beta-cristobalite SiO2 [I-42d], -1.2% biaxial strain in the (100) plane; SCAN+rVV10; harmonic average of the effective mass of holes over crystal directions 4.339 m₀; energy relative to the unstrained structure 1.725 meV/atom; average of the two in-plane principal stresses (tension taken as positive) -1.196 GPa
CoIn3 [#136], +1.5% [110] uniaxial strain; PBEsol; volume per atom 20.2 A^3/atom [measured: unstrained CoIn3 (P42/mnm): volume 20.70 Å³/atom (diffraction)]